Computed values

montroydite (mercury monoxide) in Pnma, orthorhombic / r2SCAN+D3(BJ) / formation enthalpy: -0.4 eV per atom [expt.: formation enthalpy -90.8 kJ/mol, or -0.471 eV/atom (298 K)]
VSnSSe₃ in Pm, monoclinic / PBE+D3(BJ) / formation enthalpy: -0.5 eV per atom
Ba₂EuSm₄O₉ (barium europium samarium oxide) in R3, rhombohedral / PBE+U / formation enthalpy: -3.5 eV per atom
ordered Ga₀.₅Al₀.₅N in Pm, monoclinic / PET-OMAD-S (machine-learned potential) / formation enthalpy: -0.8 eV per atom
V₄WCN₄ in P3m1, trigonal / GGA-PBEsol (remark: doubtful) / formation enthalpy: -1.0 eV per atom
Nb2S3Se in P-6m2, P-6m2 order with 15% unlike pairs / PBE+D3(BJ) / formation enthalpy: -1.1 eV per atom
AgNbP₂ (silver niobium phosphide) in R3̄m, rhombohedral / GGA-PBEsol / formation enthalpy: -0.2 eV per atom
c-boron nitride / DFT-LDA / formation enthalpy: -1.9 eV per atom [expt.: formation enthalpy -266.9 kJ/mol (powder, 298.15 K, fluorine bomb calorimetry)]